crystal; symmetry; method; result; experiment
BaCaNiSbO6; F-43m; DFT (PBEsol); max. Γ phonon freq. (computed cell) 683.7 cm-1; -
B2 CoAl; -; r2SCAN meta-GGA; "max. Γ phonon freq. (computed cell) 407.8 cm-1; Poisson's ratio (Voigt–Reuss–Hill average) 0.220; speed of sound (longitudinal, polycrystalline) 7.771 km/s; aggregate shear-wave velocity V_S 4.658 km/s; Debye temperature Θ_D from the average sound velocity 685.3 K"; Debye temperature 630 K (calorimetric, adiabatic low-temperature calorimetry)
K2CaI4; C2/m; r2SCAN meta-GGA; max. Γ phonon freq. (computed cell) 179.7 cm-1; -
RbTlAu2Te2; #12; r2SCAN meta-GGA; max. Γ phonon freq. (computed cell) 147.0 cm-1; -